Computed values

Sc-Co-Ga compound Sc₃Co₂Ga₉ (Immm) by r2SCAN → calculated band gap 0.00 eV
(BrOF2)(PF6) (Pna21) by HSE06 → calculated band gap 5.73 eV
Ti₂SnO₆ (titanium tin oxide) (Pbcn) by r2SCAN+U+rVV10 → calculated band gap 3.20 eV
AlAsO₄ (I4̄) by r2SCAN → calculated band gap 5.37 eV
Cu₂MgS₄Si (Pmn2₁) by HSE06 → calculated band gap 3.07 eV [measured: band gap 3.2 eV (orthorhombic)]
Er-Mg-Ni compound ErMg₃Ni₈ (R3m) by r2SCAN (remark: 4f levels left out) → calculated band gap 0.00 eV
BaAl4S7 (Pmn21) by HSE06 → calculated band gap 4.20 eV
Y-Co-In compound YCo₂In (Pmma) by r2SCAN → calculated band gap 0.00 eV
CdBeS2 (I-42d) by GW (G0W0@HSE06) → calculated band gap 4.20 eV
Li2ThN2 (P-3m1) by HSE06 → calculated band gap 3.28 eV
VMo₂O₆ (vanadium molybdenum oxide) (P4₂/mnm) by HSE06 → calculated band gap 0.79 eV
beta-N₄Si₃ by HSE06 → calculated band gap 5.77 eV [measured: N4Si3 (amorphous): band gap 5.0 eV (stoichiometric)]
Tl₃HoS₃ (thallium holmium sulfide) (P2₁/m) by HSE06 (remark: 4f levels left out) → calculated band gap 1.48 eV
Ba₃CrO₅ (barium chromium oxide) (I4/mcm) by r2SCAN+U → calculated band gap 1.78 eV
As₂FeK₃O₆ (P3̄m1) by HSE06 → calculated band gap 2.55 eV
ordered Ga₀.₅Al₀.₅As₀.₅P₀.₅ (Cc) by HSE06 → calculated band gap 2.13 eV
AlCuSTe (Cc) by r2SCAN → calculated band gap 1.82 eV
NaTl₂InF₆ (sodium thallium indium fluoride) (Fm3̄m) by HSE06 → calculated band gap 5.49 eV
Co₂VSe₃ (cobalt vanadium selenide) (P6₃/mmc) by r2SCAN → calculated band gap 0.00 eV
GeTe (Pnma) by HSE06 → calculated band gap 0.54 eV [measured: GeTe (distorted rock salt, R3m): band gap 0.6 eV]
AsLaTe (Pnma) by HSE06 → calculated band gap 0.45 eV
Sn₃Te₄ (tin telluride) (R3̄m) by HSE06 → calculated band gap 0.00 eV
K3HP2O6F2 (Cc) by HSE06 → calculated band gap 6.98 eV
PS₄Sb (P1̄) by r2SCAN+rVV10 → calculated band gap 2.19 eV
Ag2SeO4 (Fddd) by HSE06 → calculated band gap 2.07 eV
Cr-Al compound CrAl₄ (Im3̄m) by r2SCAN → calculated band gap 0.07 eV
Y₃VO₆ (yttrium vanadium oxide) (R3̄) by HSE06 → calculated band gap 3.09 eV
LiPbCl₃ (lithium lead chloride) (Pnma) by HSE06 → calculated band gap 4.73 eV
InLiO₆Si₂ clinopyroxene by HSE06 → calculated band gap 5.76 eV
MgCoGe (P4/nmm) by r2SCAN+rVV10 → calculated band gap 0.00 eV
CaHfN₂ (calcium hafnium nitride) (R3̄m) by HSE06 → calculated band gap 1.45 eV
Sr3ZnTa2O9 (P-3m1) by HSE06 → calculated band gap 5.00 eV